First-principles data

In experiments on YNiSb (F-43m), a = 6.312 Å (diffraction). We ran LAK on yttrium nickel antimonide (YNiSb) (F-43m) and found that its lattice parameter a is 6.424 Å.
As measured, Cu3Sn (Cmcm) has a = 5.521, b = 47.781, c = 4.334 Å (293 K, diffraction, on the paper's own axes). We ran AM05 on long-period superstructure ε-Cu3Sn and found that its lattice parameter a is 5.436 Å, its unit-cell parameter b is 47.473 Å and its c-axis length is 4.271 Å.